Computed values

Q: What does r2SCAN give for Zr6C5 in C2/m?
A: The formation enthalpy is -0.97 eV atom⁻¹.

Task: estimate the RPBE result for Sc6Hf2WC8 in P-31m (compare: mixture).
Answer: volume V from the Hammer–Hansen–Nørskov functional (RPBE) 13.43 Å^3/atom and formation energy computed using the RPBE functional -0.498 eV atom⁻¹

Q: What does r2SCAN give for BaB4N5H in Pnma?
A: The mass per unit volume is 2.93 g/cc and the cohesive energy is 6.03 eV atom⁻¹.

Task: estimate the PBEsol result for BaTiN2 in P4/nmm.
Answer: mass per unit volume 5.69 g/cc and energy relative to the most stable decomposition products -78 meV/atom

Q: What does r2SCAN give for the (30-32) face of NiZn2 in P-62m (no spin)?
A: The surface energy is 1.39 J/m².

Q: What does r2SCAN give for MgNiGe3O8 in R-3m?
A: The mass per unit volume is 5.08 g/cc, the energy relative to the most stable decomposition products is 112 meV/atom and the cohesive energy is 4.96 eV atom⁻¹.

Task: estimate the r2SCAN+rVV10 result for the (001) face of ThSnTe3 in Pnma.
Answer: E_vac − E_VBM 5.50 eV

Task: estimate the r2SCAN result for the (0001) face of CoTe in P-3m1.
Answer: surface energy 0.05 J/m²

Q: What does PBEsol give for Ti7In2B12 in Fmm2?
A: The mean atomic volume is 10.0 Å^3/atom.

Task: estimate the r2SCAN result for the (110) face of NbO2 in Pna21.
Answer: E_vac − E_VBM 4.59 eV

Q: What does r2SCAN give for Nb3Mo2Ge3C in P63/mcm?
A: The mass per unit volume is 8.80 g/cc, the energy relative to the most stable decomposition products is -4 meV/atom, the cohesive energy is 5.98 eV atom⁻¹ and the DOS at the Fermi level is 0.58 per eV per atom.

Q: What does DD-RSH-CAM with spin-orbit coupling give for Tl3CaHgTa3O14 in R-3m?
A: The theoretical energy band gap is 2.39 eV.

Q: What does r2SCAN give for W7Mo in R-3m?
A: The theoretical energy band gap is 0.00 eV.

Q: What does r2SCAN give for NaBaZrSbO6 in P4/nmm?
A: The energy relative to the most stable decomposition products is 6 meV/atom.

Q: What does revTPSS give for Ti4GaGe in P-6m2?
A: The formation enthalpy is -0.58 eV atom⁻¹.

Q: What does r2SCAN+rVV10 give for Zr2Ta2W3O2 in I4/mmm?
A: The mean atomic volume is 14.6 Å^3/atom.

Task: estimate the r2SCAN result for Ta3Ga2N2 in P-6m2.
Answer: mean atomic volume 13.6 Å^3/atom

Q: What does r2SCAN+rVV10 give for SnTe in P63/mmc?
A: The mass per unit volume is 6.39 g/cc, the energy relative to the most stable decomposition products is 23 meV/atom, the cohesive energy is 3.25 eV atom⁻¹ and the DOS at the Fermi level is 0.01 per eV per atom.
Experiment gives SnTe (Fm-3m) a cohesive energy of 568 kJ/mol (heats of formation). Experiment gives SnTe (cubic, Fm-3m) a density of 6.445 g/cm³ (298 K).

Task: estimate the r2SCAN result for CuS2 in Pbcn.
Answer: mass per unit volume 4.25 g/cc, cohesive energy 3.36 eV atom⁻¹ and DOS at the Fermi level 0.621 per eV per atom
In the lab, CuS2 (pyrite type, Pa-3) shows a density of 4.24 g/cm³.

Q: What does r2SCAN+rVV10 give for SnICl in Pca21?
A: The theoretical minimum direct band gap is 3.08 eV and the theoretical band gap with SOC is 2.77 eV.

Q: What does r2SCAN give for Ca2Mg3Au9 in C222?
A: The mass per unit volume is 11.74 g/cc, the energy relative to the most stable decomposition products is -5 meV/atom, the cohesive energy is 3.49 eV atom⁻¹ and the DOS at the Fermi level is 0.25 per eV per atom.

Q: What does r2SCAN give for Er2ZnSe4 in R-3m?
A: The mean atomic volume is 26.4 Å^3/atom.

Task: estimate the r2SCAN+rVV10, for its lowest face result for γ-CuI.
Answer: γs 0.25 J/m² and surface ionization energy 5.21 eV

Task: estimate the a Pourbaix diagram (r2SCAN, with tabulated energies of ions and oxides) result for Ti16Os16Ir16Ga15Ge in I-43m (pH: 7).
Answer: thermodynamic driving force for aqueous decomposition at pH 7 and a potential of 0 V 0.73 eV atom⁻¹, mole fraction of constituent elements other than O and H leached or evolved as gas at 0 V, pH 7 0.00 % and volume ratio of oxygen-containing solid products to the parent phase at pH 7 and 0 V 1.0

Q: What does r2SCAN give for BaSb2 in P21/m?
A: The mean atomic volume is 36.2 Å^3/atom.

Task: estimate the r2SCAN result for Y6Pd16Ga7 in Fm-3m.
Answer: bulk modulus B0 124 GPa

Q: What does r2SCAN give for the (210) surface of CsCl-type IrGa in Pm-3m?
A: The surface energy is 1.42 J/m².

Q: What does r2SCAN give for BaThAlP3 in Pnma?
A: The mass per unit volume is 5.46 g/cc, the energy relative to the most stable decomposition products is 17 meV/atom and the cohesive energy is 4.93 eV atom⁻¹.

Task: estimate the r2SCAN result for the (101) face of Ta2Co5Rh in P4/mmm.
Answer: surface energy 2.72 J/m²

Task: estimate the r2SCAN+rVV10 result for AlNbTe2I5 in C2/m.
Answer: mass per unit volume 4.86 g/cc, energy relative to the most stable decomposition products 31 meV/atom and cohesive energy 3.11 eV atom⁻¹

Task: estimate the r2SCAN result for the (100) face of La2MnTaO6 in P21/c.
Answer: E_vac − E_VBM 3.54 eV

Task: estimate the r2SCAN result for Pd3TeO6 in Ia-3.
Answer: formation enthalpy -0.55 eV atom⁻¹